Computed values

compound  symmetry  system  functional  remark  result  measured
SnPtS4  P-4m2  -  PET-OMat-S (machine-learned potential)  -  transverse speed of sound in a polycrystal 2.277 km/s; elastic Debye temperature 265.2 K  -
LaMnSbO6  P312  -  r2SCAN+rVV10  -  transverse speed of sound in a polycrystal 3.246 km/s; elastic Debye temperature 459.7 K  -
MgCuInTe3  Cm  -  GGA-PBEsol  -  transverse speed of sound in a polycrystal 1.773 km/s; elastic Debye temperature 188.9 K  -
ZnIn3AsTe4  P1  ordered P1 structure with 44% unlike-atom pairs  PET-OMat-S (machine-learned potential)  -  transverse speed of sound in a polycrystal 1.700 km/s; elastic Debye temperature 173.3 K  -
PdAgZnAl  P-43m  -  MACE-MPA-0 (machine-learned potential)  -  transverse speed of sound in a polycrystal 1.822 km/s; elastic Debye temperature 246.7 K  -
TiNbAlC  P-6m2  -  SevenNet-0 (machine-learned potential)  -  transverse speed of sound in a polycrystal 3.292 km/s; elastic Debye temperature 451.9 K  -
AgHgInTe3  Cc  -  PET-OMat-S (machine-learned potential)  -  transverse speed of sound in a polycrystal 1.450 km/s; elastic Debye temperature 146.8 K  -
ordered NaBa0.5Sr0.5BO3  C2/m  ordered C2/m structure with 60% unlike-atom pairs  SevenNet-l3i5 (machine-learned potential)  -  transverse speed of sound in a polycrystal 2.581 km/s; elastic Debye temperature 362.4 K  -
ZrNi7  P-6m2  with the lattice vectors of NbNi7  GGA-PBEsol  -  transverse speed of sound in a polycrystal 2.864 km/s; elastic Debye temperature 429.4 K  -
ordered Mg0.5Hg0.5S  Pmc2_1  -  GGA-PBEsol  -  transverse speed of sound in a polycrystal 1.805 km/s; elastic Debye temperature 210.3 K  -
Pd3FePt4  P4/mmm  -  r²SCAN  -  transverse speed of sound in a polycrystal 2.090 km/s; elastic Debye temperature 285.1 K  -
Ti2Nb4Ni9  C2/m  -  GGA-PBEsol  -  transverse speed of sound in a polycrystal 2.561 km/s; elastic Debye temperature 366.5 K  -
YCu  Cmcm  -  HSE  -  transverse speed of sound in a polycrystal 1.978 km/s; elastic Debye temperature 236.0 K  YCu (Pnma): Debye temperature 260 K (calorimetric, calorimetry 2-80 K)
SrMgO4  C2  -  GGA-PBEsol  -  transverse speed of sound in a polycrystal 3.114 km/s; elastic Debye temperature 452.6 K  -
Ta4FeCu3  P4/mmm  with the lattice vectors of Zr4FeCu3  r²SCAN  -  transverse speed of sound in a polycrystal 1.188 km/s; elastic Debye temperature 155.6 K  -
NbWIrCu  Pmm2  -  GGA-PBEsol  -  transverse speed of sound in a polycrystal 2.344 km/s; elastic Debye temperature 321.4 K  -
Mn7CuO8  P4/mmm  -  GGA-PBEsol  not the ground state  transverse speed of sound in a polycrystal 2.273 km/s; elastic Debye temperature 352.1 K  -
NaCaIrH6  P42/mmc  -  GGA-PBEsol  -  transverse speed of sound in a polycrystal 2.546 km/s; elastic Debye temperature 388.4 K  -
RhCu5  P2/m  -  GGA-PBEsol  -  transverse speed of sound in a polycrystal 2.543 km/s; elastic Debye temperature 373.8 K; spin polarisation near the Fermi level -2.10 %  -
FeIr2Al4  P4/mmm  -  MACE-MPA-0 (machine-learned potential)  -  transverse speed of sound in a polycrystal 3.315 km/s; elastic Debye temperature 451.1 K  -
Sc2IrCo  I41/amd  -  PET-OMat-S (machine-learned potential)  -  transverse speed of sound in a polycrystal 2.720 km/s; elastic Debye temperature 357.8 K  -
PdAu2In6  C2/m  C2/m-ordered  PET-OMat-S (machine-learned potential)  -  transverse speed of sound in a polycrystal 1.588 km/s; elastic Debye temperature 183.6 K  -
Tl2YBiS4  P2/m  -  r²SCAN  -  transverse speed of sound in a polycrystal 2.006 km/s; elastic Debye temperature 222.1 K  -
BaMg2LaFe  Imma  Imma order  PET-OMat-S (machine-learned potential)  -  transverse speed of sound in a polycrystal 2.068 km/s; elastic Debye temperature 223.5 K  -
Sr2NiO3I  P4/nmm  -  r²SCAN  -  transverse speed of sound in a polycrystal 1.991 km/s; elastic Debye temperature 250.0 K  -
cadmium aluminate  Imma  -  HSE03  -  transverse speed of sound in a polycrystal 4.198 km/s; elastic Debye temperature 636.8 K  -
GaB2NP2  P3m1  -  GGA-PBEsol  -  transverse speed of sound in a polycrystal 5.766 km/s; elastic Debye temperature 834.2 K  -
ordered MnFe2Si0.5Ge0.5  P4/mmm  -  GGA-PBEsol  -  transverse speed of sound in a polycrystal 3.005 km/s; elastic Debye temperature 456.1 K  -
LaCoPtSi2  P4/nmm  -  GGA-PBEsol  -  transverse speed of sound in a polycrystal 2.648 km/s; elastic Debye temperature 344.4 K  -
IrTaO4  P2/c  -  GGA-PBEsol  -  transverse speed of sound in a polycrystal 2.616 km/s; elastic Debye temperature 394.3 K  -
RbKCdO2  I4mm  -  GGA-PBEsol  -  transverse speed of sound in a polycrystal 1.810 km/s; elastic Debye temperature 213.1 K  -
Cu2CdSiS2Se2  C2  -  HSE  -  transverse speed of sound in a polycrystal 2.414 km/s; elastic Debye temperature 291.5 K  -